Calculated properties

r2SCAN gives a (201)-oriented PrCu4Al surface (space group Cmmm) a surface energy γ of 1.48 J m⁻².
HSE06 gives ordered CuGa0.5Al0.5Se0.5S1.5 (space group P1) a calculated energy band gap of 2.38 eV.
anisotropic Eliashberg theory in r²SCAN gives ScAlGe (space group Cmcm) a superconducting transition temperature from anisotropic Eliashberg theory in r2SCAN, including any correction for spin-orbit coupling of 0.1 K.
r2SCAN gives FeNb3S6 (space group P6322) a formation energy of -1.20 eV per atom.
r2SCAN predicts that the (201) surface of Th2Cu2Sn (space group P4/mbm) has an electron work function of 3.38 eV.
HSE06 gives Ba2BiTaO6 (space group C2/m) a calculated energy band gap of 3.54 eV. Experimentally, Ba2BiTaO6 (R-3) has a band gap of 3.2 eV (film, 40 nm, optical absorption).
r²SCAN+rVV10 gives OsGa3 (space group P42/mnm) a bulk modulus B of 140 GPa.
r²SCAN's bands fitted to HSE06's (without spin-orbit coupling) gives SnSi2Te6 (space group C2/c) (temperature: 600, bands: hse06, carriers: holes, doping: 19) a HSE06 bandgap used in the calculation of 1.17 eV.
r2SCAN predicts that the (001) surface of Gd4Co3Ga16 (space group P4/mmm) has a surface energy γ of 1.10 J m⁻².
strained cells' stresses (r²SCAN) predicts that gamma-magnesium orthogermanate has a P-wave modulus M as provided to AMSET of 323 GPa.
r²SCAN, harmonic gives ThNiSn (space group F-43m) (element: Ni) a lowest Γ-point optical phonon frequency (r2SCAN, negative if imaginary) of 141 cm⁻¹, a r2SCAN frequency of the highest-lying Γ phonon before the LO-TO correction of 153 cm⁻¹, a lowest wavenumber of the cell-doubling phonons calculated with r2SCAN (negative if imaginary) of 66 cm⁻¹, a r2SCAN most negative phonon frequency (0 if no imaginary modes) of 0 cm⁻¹, a maximum phonon energy ħω_max (r²SCAN) of 165 cm⁻¹ and a r2SCAN phonon frequency averaged over all modes of 122 cm⁻¹.
r²SCAN+rVV10 gives a (211)-oriented K2GeSe3 surface (space group P-1) a surface energy γ of 0.23 J m⁻².
r²SCAN+U gives gallium iron oxide (space group R-3) a bulk modulus B of 225 GPa. Experimentally, FeGaO3 (R3c) has a bulk modulus of 223 GPa (powder, synchrotron X-ray diffraction in a diamond anvil cell).
r2SCAN predicts that Pt7Sn (space group Fm-3m) has a formation energy of -0.19 eV per atom.
r²SCANh predicts that gadolinium zirconate pyrochlore has a V/N of 13.4 A^3/atom.
r2SCAN gives YTa2Al4 (space group I4/mmm) a net magnetization of 0.00 μB per atom.